{"compound": "ruthenium gallium chloride (RuGaCl6)", "space_group": "R-3, No. 148", "method": "DFT (r2SCAN)", "bulk modulus [GPa]": 45}
{"compound": "GaSbSe", "space_group": "Cm, No. 8", "method": "GLLB-SC", "remark": "doubtful", "hole mass (harmonic mean over directions) [m_e]": 0.436}
{"compound": "KIn3As2Se2", "space_group": "P-4m2", "method": "hybrid DFT (HSE06)", "computed smallest direct gap [eV]": 1.109}
{"compound": "Ta2W2Cu", "space_group": "I4/mmm", "method": "DFT (PBEsol)", "volume [Å³ per atom]": 16}
{"compound": "CV2", "space_group": "P-3m1, No. 164", "system": "+2.4% uniaxial strain along [0001], other dimensions held", "method": "DFT (r2SCAN)", "density of states within about 0.2 eV of the Fermi level [states/eV per atom]": 0.399, "mean Fermi velocity [10⁵ m/s]": 2.337, "energy relative to the unstrained cell [meV/atom]": 8.861, "uniaxial stress, positive in tension [GPa]": 10.63}
{"compound": "lead tin telluride (PbSn4Te5)", "space_group": "C2/m, No. 12", "method": "HSE03", "computed smallest direct gap [eV]": 0.306}
{"compound": "strontium calcium molybdenum nitride (SrCa2MoN4)", "space_group": "Pmn21, No. 31", "method": "DFT (r2SCAN)", "onset of strong absorption (10 per μm) [eV]": 3.384, "reflectance at 589 nm [%]": 19.05, "refractive index at 589 nm": 2.549, "extinction coefficient at 589 nm": 0.000, "refractive index at 193 nm": 2.294, "extinction coefficient at 193 nm": 1.713}
{"compound": "Fe2Ni5Pd5", "space_group": "Pmmm", "system": "Pmmm order with 33% unlike pairs", "method": "DFT (PBEsol)", "computed band gap [eV]": 0.0}
{"compound": "intermetallic V3Pd2Pt", "space_group": "P4/mmm, No. 123", "system": "+0.8% uniaxial strain along [110]", "method": "mBEEF", "remark": "doubtful: the reference from which the result counts may be unsound", "energy relative to the unstrained cell [meV/atom]": -2.471, "uniaxial stress, positive in tension [GPa]": 1.080}
{"compound": "CsVAs2O7", "space_group": "C2, No. 5", "system": "+4.5% biaxial strain in the (010) plane", "method": "WC", "largest spin moment on one atom [μB]": 1.748}
{"compound": "calcium nickel oxide (CaNiO2)", "space_group": "P4/mmm, No. 123", "system": "at 8 GPa", "method": "hybrid DFT (HSE06)", "remark": "doubtful", "computed band gap [eV]": 1.6}
{"compound": "mercury tungsten nitride (Hg3WN4)", "space_group": "I-42m, No. 121", "system": "-1% uniaxial strain along [001]", "method": "DFT (r2SCAN)", "remark": "doubtful: the gap is so narrow that the bands may be crossed or inverted", "computed band gap [eV]": 0.1}
{"compound": "magnesium nickel telluride (MgNi2Te3)", "space_group": "P6322, No. 182", "system": "-0.8% biaxial strain in the (0001) plane", "method": "PBEsol+SOC", "computed band gap [eV]": 0.0}
{"compound": "Zr3Co2In3", "space_group": "P-62m", "method": "PET-OMat-S (machine-learned potential)", "volume [Å³ per atom]": 19}
{"compound": "tantalum molybdenum nitride (Ta3MoN2)", "space_group": "P-3m1, No. 164", "system": "P-3m1 order with 25% unlike pairs", "method": "DFT (PBEsol)", "volume [Å³ per atom]": 13}
{"compound": "Hg4Zn2Se5Te", "space_group": "P3m1, No. 156", "method": "B3LYP", "remark": "doubtful: the k-mesh, or the interpolation on it, may be too coarse", "computed band gap [eV]": 0.5}
{"compound": "hafnium tantalum cobalt silicide (HfTaCoSi2)", "space_group": "I-4m2, No. 119", "method": "hybrid DFT (HSE06)", "magnetic moment [μB per atom]": 0.5}
{"compound": "intermetallic Mn3Ga5", "space_group": "Pmmm, No. 47", "method": "SevenNet-l3i5 (machine-learned potential)", "lowest optical phonon at the zone centre (negative if imaginary) [cm⁻¹]": 75.55}
{"compound": "Mg8SeTe7", "space_group": "Pmm2, No. 25", "system": "+3% uniaxial strain along [010]", "method": "SCAN", "electron effective mass [electron masses]": 0.22}
{"compound": "gallium niobium oxide (Ga4NbO8)", "space_group": "C2/m, No. 12", "method": "PBEsol+DMFT", "largest lasting moment of a d shell in the paramagnet [μB]": 0.221, "largest instantaneous moment of a d shell [μB]": 1.431, "mass enhancement of the quasiparticles": 1.197}
{"compound": "Pb3CdS4", "space_group": "R-3m", "method": "DFT (PBEsol)", "remark": "doubtful", "electron effective mass [electron masses]": 0.24}
{"compound": "C10H8FNO2S", "space_group": "P-1, No. 2", "method": "r2SCAN+D3(BJ)", "remark": "doubtful", "electron effective mass [electron masses]": 4.20}
{"compound": "titanium platinum nickel silicide (Ti3Pt2NiSi3)", "space_group": "Imm2, No. 44", "method": "r2SCAN0", "computed smallest direct gap [eV]": 2.117}
{"compound": "copper niobium sulfide (CuNbS3)", "space_group": "C2/m, No. 12", "method": "MACE-MPA-0 (machine-learned potential)", "volume [Å³ per atom]": 20}
{"compound": "HgAsSb", "space_group": "P3m1", "system": "+2% biaxial strain in the (0001) plane, other dimensions held", "method": "DFT (PBEsol)", "remark": "doubtful", "energy relative to the unstrained cell [meV/atom]": 6.451}
{"compound": "H3PO4", "space_group": "Cm, No. 8", "method": "HSE06+D3", "shortest distance from H to its first shell of neighbours [Å]": 0.972, "longest distance from H to its first shell of neighbours [Å]": 0.988}
{"compound": "tantalum cobalt iridium germanide (Ta2CoIrGe2)", "space_group": "Pmc21, No. 26", "system": "+1.2% biaxial strain in the (100) plane", "method": "DFT (r2SCAN)", "energy relative to the unstrained cell [meV/atom]": 4.253, "mean in-plane stress, positive in tension [GPa]": 3.895}
{"compound": "Sc2In2AlN5", "space_group": "R3m", "method": "DD-r2SCANH", "computed smallest direct gap [eV]": 2.756}
{"compound": "Ga2CO", "space_group": "R-3m, No. 166", "method": "DFT (r2SCAN)", "formation energy [eV per atom]": -0.5}
{"compound": "Mo2As2P", "space_group": "Cm, No. 8", "method": "MVS", "computed band gap [eV]": 0.0}
{"compound": "silver gold gallium selenide (AgAuGa2Se4)", "space_group": "I-4, No. 82", "system": "+0.75% uniaxial strain along [100]", "method": "DFT (PBEsol)", "energy relative to the unstrained cell [meV/atom]": 0.141, "uniaxial stress, positive in tension [GPa]": 0.265}
{"compound": "potassium manganese sulfide (K2MnS2)", "space_group": "Ibam, No. 72", "system": "+0.75% uniaxial strain along [100]", "measured": "unstrained K2MnS2 (Ibam): volume 27.06 Å³/atom (diffraction)", "method": "DFT (PBEsol)", "volume [Å³ per atom]": 26}